First-principles data

Within PBEsol+SOC, CoIrPt$_{2}$Cu$_{2}$ (C2/m, no. 12) is found to have a calculated band gap E$_{g}$ of 0.0 eV.
Within DFT-HSE06, Pb$_{2}$CdZnSe$_{4}$ (P3m1, no. 156) is found to have a calculated band gap E$_{g}$ of 1.5 eV.
Within DFT-HSE06, ordered Mg$_{0.4}$Hg$_{0.6}$Te (I$\bar{4}$m2, no. 119) (+1.6% biaxial strain in the (001) plane) is found to have a calculated band gap E$_{g}$ of 1.0 eV.
Nb$_{3}$VAs$_{4}$Te$_{4}$ (C2, no. 5) (at 6 GPa) was studied in DFT-HSE06, where its calculated band gap E$_{g}$ equals 0.0 eV.
V$_{3}$CoNi$_{2}$Si$_{3}$ (P3m1, no. 156) was studied in DFT-r2SCAN, where its calculated band gap E$_{g}$ equals 0.0 eV.
Within AM05, Au2AgSn4 (R-3m) (at 4.5 GPa) is found to have a calculated band gap E$_{g}$ of 0.0 eV.
Y$_{3}$CuSe$_{6}$ (P$\bar{1}$, no. 2) was studied in N12, where its calculated band gap E$_{g}$ equals 0.0 eV.
CaIn$_{2}$GeCl$_{6}$ (R3, no. 146) was studied in mTASK, where its calculated band gap E$_{g}$ equals 5.1 eV.
Mn3Co (P63/mmc) (at 2 GPa) was studied in DFT-r2SCAN, where its calculated band gap E$_{g}$ equals 0.0 eV.
Within DFT-PBEsol, Ag$_{2}$ZnAsSeS$_{3}$ (Cm, no. 8) (Cm order with 67% unlike pairs) (remark: doubtful: the cells may differ in a second way, such as a distortion that only some of them made, so their differences needn't come from the stated change) is found to have a calculated band gap E$_{g}$ of 0.0 eV.
TiSi3TaC5 (P3m1) was studied in WC, where its calculated band gap E$_{g}$ equals 0.0 eV.
Within DFT-PBEsol, Cu2InAlSSe3 (P1) is found to have a calculated band gap E$_{g}$ of 0.4 eV.
BaAl2ZrO6 (R-3) was studied in DFT-PBEsol, where its calculated band gap E$_{g}$ equals 4.1 eV.
Within DFT-r2SCAN, Y7Ir2Te2 (Imm2) is found to have a calculated band gap E$_{g}$ of 0.0 eV.
Within DFT-HSE06, Hf$_{4}$NiPd$_{7}$Zn$_{4}$ (P$\bar{4}$3m, no. 215) (on the lattice of Hf4NiPd7Sn4) is found to have a calculated band gap E$_{g}$ of 0.0 eV.
ScNbMn4 (P4/mmm) was studied in DFT-PBEsol, where its calculated band gap E$_{g}$ equals 0.0 eV.
Within BEEF-vdW, Cs$_{2}$AuI$_{3}$Br$_{2}$ (P$\bar{1}$, no. 2) is found to have a calculated band gap E$_{g}$ of 0.3 eV.
In the lab, unstrained Ag3AsO4 (P-43n) shows a band gap of 1.55 eV (powder, diffuse reflectance). Within CAM-B3LYP, Ag3AsO4 (R3c) (+0.5% uniaxial strain along [11-20]) is found to have a calculated band gap E$_{g}$ of 4.5 eV.
Within DFT (LDA), MgNa$_{2}$SnS$_{4}$ (I$\bar{4}$, no. 82) is found to have a calculated band gap E$_{g}$ of 2.2 eV.
When InN (zincblende, F-43m) at ambient pressure is measured, the band gap is 0.61 eV (direct). Within TM, zinc-blende indium nitride (at 15 GPa) is found to have a calculated band gap E$_{g}$ of 0.0 eV.
Within HSE06+D3(BJ), C$_{2}$Cl$_{4}$N$_{3}$As (Cmcm, no. 63) is found to have a calculated band gap E$_{g}$ of 4.2 eV.
Within mBEEF, C$_{5}$FeO$_{5}$ (C2/c, no. 15) (at 1.5 GPa) is found to have a calculated band gap E$_{g}$ of 3.7 eV.
Within r2SCAN+rVV10, HgSnSeTe (P6$_{3}$mc, no. 186) (at 3 GPa) is found to have a calculated band gap E$_{g}$ of 0.0 eV.
cubic perovskite AlBiO3 (Pm-3m) was studied in AM05, where its calculated band gap E$_{g}$ equals 1.6 eV.
Experiment gives ZrSSe (P-3m1) a band gap of 1.46 eV (single crystal, n-type, approximate). Within DFT-r2SCAN, ZrSSe (P6$_{3}$mc, no. 186) (on the lattice of SnSSe) is found to have a calculated band gap E$_{g}$ of 1.1 eV.
As3N5 (C2/c) (at 5 GPa) was studied in DFT-PBEsol, where its calculated band gap E$_{g}$ equals 1.9 eV.
neptunium diselenide (NpSe$_{2}$) (P4/nmm, no. 129) was studied in r2SCAN+SOC, where its calculated band gap E$_{g}$ equals 0.0 eV.
Within DFT-PBEsol, ZrIr$_{7}$ (Fm$\bar{3}$m, no. 225) (+2% uniaxial strain along [110], other dimensions held) is found to have a calculated band gap E$_{g}$ of 0.0 eV.
Mg2CdHg2Te5 (C2221) was studied in MGGAC, where its calculated band gap E$_{g}$ equals 1.8 eV.
In$_{3}$GaAl$_{3}$P$_{7}$ (R3m, no. 160) (+1% biaxial strain in the (0001) plane) was studied in DFT-HSE06, where its calculated band gap E$_{g}$ equals 1.9 eV.
Within TPSSh, Ba$_{3}$P$_{2}$O$_{2}$Te$_{6}$ (P$\bar{3}$m1, no. 164) is found to have a calculated band gap E$_{g}$ of 0.4 eV.
Within DFT (LDA), Ba$_{2}$In$_{7}$Sn (P$\bar{4}$m2, no. 115) (at 1 GPa) is found to have a calculated band gap E$_{g}$ of 0.0 eV.